Calculated properties

At the r²SCAN level, LaTbNi4Sb4 [No. 99] shows a density of 8.58 g cm⁻³, a decomposition energy (negative if stable) of 48 meV/atom and a DOS at the Fermi level of 0.39 per eV per atom.

According to r2SCAN+rVV10, KLi4Br5 [No. 166] has a formation energy from the elements of -1.75 eV per atom.

According to r²SCAN, ThIrPtSi2 [No. 129] has a density of 12.81 g cm⁻³, a decomposition energy (negative if stable) of -29 meV/atom, a cohesive energy per atom of 6.82 eV per atom and a DOS at the Fermi level of 0.28 per eV per atom.

According to r2SCAN+rVV10, Gd2PdO4 [No. 139] has a maximum atomic magnetic moment μ_max of 6.85 μ_B, a saturation magnetisation μ_0M_s of 0.00 T, a magnitude of the spin polarisation of the Fermi-level density of states of 0.0 % and a FM stabilisation energy against the most favourable competing order of -5 meV per magnetic atom.

According to r²SCAN, LuRuO4 [No. 18] has an atomic volume of 12.0 Å³ per atom.

At the r²SCAN level, Lu2CI [No. 141] shows a formation energy from the elements of -0.35 eV per atom.

At the r2SCAN+rVV10 level, Sc(OH)2Br [No. 11] shows a formation energy from the elements of -2.07 eV per atom.

At the r²SCAN level, K5Ba2MnSi2 [No. 38] shows a density of 1.87 g cm⁻³, a decomposition energy (negative if stable) of 27 meV/atom, a cohesive energy per atom of 2.29 eV per atom and a DOS at the Fermi level of 0.48 per eV per atom.

At the PBE level, YAB (YAl3(BO3)4) shows an atomic volume of 9.2 Å³ per atom. In the lab, it shows a volume of 9.02 Å³/atom (diffraction).

At the r2SCAN+rVV10 level, Ti3W2O11Cl2 [No. 4] shows a shear modulus of 36 GPa and a modulus of elasticity in tension of 88 GPa.

According to r2SCAN+rVV10, Ra3TiS5 [No. 140] has a magnetic moment per atom of 0.00 μ_B/atom.

According to r²SCAN, Ru2OsCu [No. 187] has a magnetic moment per atom of 0.00 μ_B/atom.